{"compound": "Ba2ZrPbO6", "space_group": "Fm-3m", "method": "HSE06@PBE", "computed VBM–CBM gap [eV]": 4.1}
{"compound": "trigonal Ga3As2Sb", "space_group": "P3m1", "method": "WC", "formation energy [eV/atom]": -0.2}
{"compound": "rhombohedral Ta2NbTiC3", "space_group": "R3m", "system": "at 10 GPa", "method": "PBE", "average DOS within approximately ±0.2 eV of the Fermi level [states/eV per atom]": 0.450}
{"compound": "cubic LiMgPdSn", "space_group": "F-43m", "method": "r²SCAN", "average DOS within approximately ±0.2 eV of the Fermi level [states/eV per atom]": 0.258, "mean magnitude of the group velocity on the Fermi surface [10⁵ m/s]": 10.15}
{"compound": "cubic Hf3Ge", "space_group": "Pm-3n", "method": "r²SCAN", "average DOS within approximately ±0.2 eV of the Fermi level [states/eV per atom]": 1.077, "modulus of rigidity (Hill average) [GPa]": 50.94, "aggregate Young's modulus Y (VRH) [GPa]": 133.9, "second-order elastic constant C11 [GPa]": 237.1, "second-order elastic constant C12 [GPa]": 61.35, "second-order elastic constant C44 [GPa]": 34.79}
{"compound": "KF", "space_group": "Fm-3m", "method": "MACE-MPA-0 (machine-learned potential)", "remark": "without LO-TO splitting", "maximum zone-center phonon frequency (no LO-TO splitting) [cm⁻¹]": 165, "measured": "highest zone-centre phonon = 185.8 cm⁻¹"}
{"compound": "monoclinic TaMoSe4", "space_group": "P2/m", "system": "at 1 GPa", "method": "rev-vdW-DF2", "d_max from Se to its first coordination shell [Å]": 2.589, "(V − V_0)/V_0 [%]": -2.284}
{"compound": "tetragonal BaSrHf2O6", "space_group": "I-42m", "system": "+2% biaxial strain in the (110) plane, other dimensions held", "method": "PBE", "mean distance to the closest neighbouring atom [Å]": 2.252, "min. Hf–1NN distance [Å]": 2.099, "d_max from Hf to its first coordination shell [Å]": 2.150}